Simulation summary

Task: estimate the r2SCAN+D3(BJ) result for AlInB2Sb4 (P-4m2, No. 115) (superlattice with a 1 + 1 repeat).
Answer: average DOS within approximately ±0.4 eV of the Fermi level 0.079 states/eV per atom

Q: What does MS2 give for MnCrNi2As2 (Pmm2, No. 25) (superlattice with a 1 + 1 repeat)?
A: The average DOS within approximately ±0.4 eV of the Fermi level is 0.559 states/eV per atom, the degree of spin polarisation around EF is -20.07 % and the max. atomic spin moment ms is 2.785 μB.

In the lab, Mo (Im-3m) shows a plasma energy of 7.5 eV. In the lab, Mo (Im-3m) shows a product of resistivity and mean free path of 6.2 10⁻¹⁶ Ω m² (film, 295 K, by Fuchs' model, Fuchs-Sondheimer fit of resistivity against thickness).
Q: What does PBEsol give for bcc Mo?
A: The average DOS within approximately ±0.4 eV of the Fermi level is 0.649 states/eV per atom, the direction-averaged Drude plasma frequency is 8.844 eV and the direction-averaged ρλ is 5.843 10⁻¹⁶ Ω m².

Task: estimate the LDA result for Pb2GeSn (P-4m2, No. 115).
Answer: average DOS within approximately ±0.4 eV of the Fermi level 0.151 states/eV per atom

Q: What does LAK give for Ag2AlGaTe4 (P3m1, No. 156) (superlattice with a 2 + 2 repeat)?
A: The average DOS within approximately ±0.4 eV of the Fermi level is 0.201 states/eV per atom.

Q: What does r2SCAN give for Ga2AlBN2As2 (Pm, No. 6) (superlattice with a 1 + 1 repeat)?
A: The average DOS within approximately ±0.4 eV of the Fermi level is 0.082 states/eV per atom.

Q: What does PBE give for FeCo2Mn (P4/mmm, No. 123)?
A: The average DOS within approximately ±0.4 eV of the Fermi level is 1.542 states/eV per atom, the degree of spin polarisation around EF is 27.81 % and the max. atomic spin moment ms is 1.621 μB.

Task: estimate the PW91 result for Ti4GaSn (P-6m2, No. 187) (superlattice with a 1 + 1 repeat).
Answer: average DOS within approximately ±0.4 eV of the Fermi level 0.927 states/eV per atom

Task: estimate the LDA result for Ti2Zr2SiGe (Amm2, No. 38) (superlattice with a 1 + 1 repeat).
Answer: average DOS within approximately ±0.4 eV of the Fermi level 1.125 states/eV per atom

Q: What does r2SCAN give for HfZrN2 (P-6m2, No. 187)?
A: The average DOS within approximately ±0.4 eV of the Fermi level is 0.242 states/eV per atom.

Task: estimate the r2SCAN result for Fe2CoRhN (P4/mmm, No. 123) (superlattice with a 1 + 1 repeat).
Answer: average DOS within approximately ±0.4 eV of the Fermi level 0.732 states/eV per atom, degree of spin polarisation around EF -55.53 % and max. atomic spin moment ms 2.912 μB

Q: What does SCAN give for Nb2AlC MAX phase (P63/mmc, No. 194)?
A: The average DOS within approximately ±0.4 eV of the Fermi level is 0.359 states/eV per atom.

Q: What does PBE give for Mo4NiPtAg2 (Pmm2, No. 25) (superlattice with a 2 + 2 repeat)?
A: The average DOS within approximately ±0.4 eV of the Fermi level is 0.737 states/eV per atom.

Measurements on NiFe (alloy, Fm-3m) find an ordered moment of 2.6 μB (for Fe, neutron diffuse scattering).
Task: estimate the PBE result for L10 NiFe (P4/mmm).
Answer: average DOS within approximately ±0.4 eV of the Fermi level 0.773 states/eV per atom, degree of spin polarisation around EF -42.01 % and max. atomic spin moment ms 2.631 μB

Task: estimate the r2SCAN result for Mo6AlIr (P-4m2, No. 115) (superlattice with a 2 + 2 repeat).
Answer: average DOS within approximately ±0.4 eV of the Fermi level 0.791 states/eV per atom

Q: What does PBE give for NbSiC2 (P63mc)?
A: The average DOS within approximately ±0.4 eV of the Fermi level is 0.400 states/eV per atom.

Task: estimate the r2SCAN result for SrEuSi4 (I-4m2).
Answer: average DOS within approximately ±0.4 eV of the Fermi level 0.932 states/eV per atom, degree of spin polarisation around EF 73.06 % and max. atomic spin moment ms 6.442 μB

Task: estimate the r2SCAN+D3(BJ) result for InBSb2 (P-4m2).
Answer: average DOS within approximately ±0.4 eV of the Fermi level 0.108 states/eV per atom

Task: estimate the SCAN result for Ba2TaSnO6 (P4/mmm).
Answer: average DOS within approximately ±0.4 eV of the Fermi level 0.142 states/eV per atom

Task: estimate the PBEsol result for Co2Ni2SiGe3 (P1, No. 1) (superlattice with a 2 + 2 repeat).
Answer: average DOS within approximately ±0.4 eV of the Fermi level 0.396 states/eV per atom

Task: estimate the PBE result for PdCd2Zn (Pmm2, No. 25).
Answer: average DOS within approximately ±0.4 eV of the Fermi level 0.330 states/eV per atom

Task: estimate the PBEsol result for 4H-Ag (P63/mmc).
Answer: average DOS within approximately ±0.4 eV of the Fermi level 0.269 states/eV per atom

Q: What does SCAN give for Ni4SiGe3 (Pm, No. 6)?
A: The average DOS within approximately ±0.4 eV of the Fermi level is 0.292 states/eV per atom.

Task: estimate the PBEsol result for NiCuAl (P3m1).
Answer: average DOS within approximately ±0.4 eV of the Fermi level 0.586 states/eV per atom

Q: What does LDA (VWN) give for Pt3As (I4/mmm, No. 139)?
A: The average DOS within approximately ±0.4 eV of the Fermi level is 0.583 states/eV per atom.

Task: estimate the AM05 result for Ti2MoWCN (Imm2, No. 44) (superlattice with a 1 + 1 repeat).
Answer: average DOS within approximately ±0.4 eV of the Fermi level 0.694 states/eV per atom

Q: What does LDA give for Cu2PdSn (Pmn21, No. 31)?
A: The average DOS within approximately ±0.4 eV of the Fermi level is 0.346 states/eV per atom.

Task: estimate the WC result for SrCoO2 (P4/mmm).
Answer: average DOS within approximately ±0.4 eV of the Fermi level 0.628 states/eV per atom, degree of spin polarisation around EF -73.94 % and max. atomic spin moment ms 1.772 μB

Task: estimate the PBE result for Si2CGe (Pmn21, No. 31).
Answer: average DOS within approximately ±0.4 eV of the Fermi level 0.045 states/eV per atom

Q: What does rev-vdW-DF2 give for NbMoSSeTe2 (P3m1, No. 156) (superlattice with a 1 + 1 repeat) (remark: doubtful)?
A: The average DOS within approximately ±0.4 eV of the Fermi level is 0.477 states/eV per atom.

Q: What does WC give for C15 CaAl2 (Fd-3m)?
A: The average DOS within approximately ±0.4 eV of the Fermi level is 0.488 states/eV per atom.

Q: What does PBE give for CoPdPtNi2 (Pc, No. 7) (superlattice with a 2 + 2 repeat)?
A: The average DOS within approximately ±0.4 eV of the Fermi level is 1.265 states/eV per atom, the degree of spin polarisation around EF is -60.96 % and the max. atomic spin moment ms is 1.825 μB.